Computed values

According to hybrid DFT (HSE06), Cu2CdBS3Br (Pmn21, #31) has a magnetic moment per atom of 0.0 Bohr magnetons per atom. At the isotropic Eliashberg theory in PBEsol level, MoTc4Si3 (I4/mcm, #140) shows a superconducting critical temperature Tc from the isotropic Eliashberg equations of 12.7 K. According to r2SCAN+rVV10, In2SbP (I-42d, #122) has a modulus of rigidity (G) of 28 GPa and a modulus of elasticity of 71 GPa. At the phonons alone in r2SCAN, at 300 K level, Nd2B5C3 (Amm2, #38) shows an electron mean free path λ at room temperature (r2SCAN) of 15.3 nm. At the r2SCAN+rVV10 level, Sn4AsP3 (P-3, #147) shows a bulk modulus K of 28 GPa. At the DFT (r2SCAN) level, TeO2 (P-421m, #113) shows a V/N of 18 Å^3/atom. In experiments on TeO2 (P41212), the volume is 14.70 Å³/atom (diffraction). According to r2SCAN+U, BaCr2VO6 (Cmc21) has a magnetic moment per atom of 0.0 Bohr magnetons per atom. According to DFT (r2SCAN), MoIr (P-6m2, #187) has a magnetic moment per atom of 0.0 Bohr magnetons per atom. According to DFT (r2SCAN), W3Ni3B2 (P-62m) has a modulus of rigidity (G) of 161 GPa and a modulus of elasticity of 411 GPa. At the DFT (r2SCAN) level, Al2H3F3 (01-15) (R32, #155) shows a surface energy per unit area of 0.8 J/m^2. According to Meep, on r2SCAN, Ta6Nb4O7 (I4/mmm) has a dense-line contrast of the mask of 94.4 % and a mask-induced best-focus difference between two pitches of 6.9 nm. According to HSE06 with spin-orbit coupling, GeSeS (Pmmn, #59) has an Eg,dir − Eg (HSE06+SOC) of 0.31 eV and a spin–orbit lowering of the HSE06 gap Eg of 0.00 eV. At the hybrid DFT (HSE06) level, TiO2-II (Pbcn) shows a magnetic moment per atom of 0.0 Bohr magnetons per atom. According to DFT (r2SCAN), CaB2C16 (Cm, #8) has a V/N of 12 Å^3/atom. At the DFT (r2SCAN) level, Hf5MoN6 (10-1) (C2/m, #12) shows an E_vac − EF of 2.2 eV. At the r2SCAN+rVV10, for the best-conducting or the mean polarisation level, Cu11CoIn4S16 (P-4m2, #115) (wavelength: 555, thickness: 200) (remark: above a zero of ε1 at 1.77 eV that is too damped to count) shows a lowest plasmon energy (best-conducting or mean polarization) of 17.87 eV. According to r2SCAN+rVV10, Ba7O6 (R-3, #148) has a V/N of 23 Å^3/atom. At the DFT (r2SCAN) level, Pd6PH2 (Cmcm, #63) shows a magnetic moment per atom of 0.0 Bohr magnetons per atom. At the hybrid DFT (HSE06) level, (O2)NbF6 (Immm) shows a calculated band-gap energy of 2.1 eV. At the phonons alone in r2SCAN, at 300 K level, Y3RuO (Pnma, #62) (spin-orbit: if heavy) shows a phonon contribution to the electrical resistivity at room temperature of 102.45 μΩ·cm and an electron λ_mfp(300 K) of 5.5 nm. At the r2SCAN+rVV10 level, GeI2Br2 (F-43m, #216) shows a formation energy of -0.4 eV atom⁻¹. According to r2SCAN+rVV10, Ga4GeSb2Se (I-42m) has a κph,a (300 K, r2SCAN BTE) of 10.20 W/(m·K), a κph(300 K) parallel to b from the Peierls–Boltzmann equation at the r²SCAN level of 10.20 W/(m·K), a lattice contribution to the c-axis thermal conductivity at room temperature from Boltzmann transport theory at the r2SCAN level of 9.32 W/(m·K), a mean free path above which phonons carry half of the heat at room temperature (Boltzmann transport, r²SCAN) of 99.9 nm, a mean κ_lat at room temperature with no phonon–isotope scattering (r2SCAN phonon BTE) of 10.09 W/(m·K) and a fractional four-phonon contribution to the inverse lifetime of heat-carrying phonons at room temperature from Boltzmann transport theory at the r2SCAN level of 11.0 %. According to DFT (r2SCAN), Ge3O4(AsO4) (P-4, #81) has a maximum local moment m_max of 0.11 Bohr magnetons, a magnetization of 0.00 T and a FM stabilisation energy against the most favourable competing order of -7 meV per magnetic atom. According to r2SCAN+rVV10, Sn3As4 (P-43m, #215) has a mass density of 5.65 g/cm³ and a cohesive energy of 3.30 eV atom⁻¹.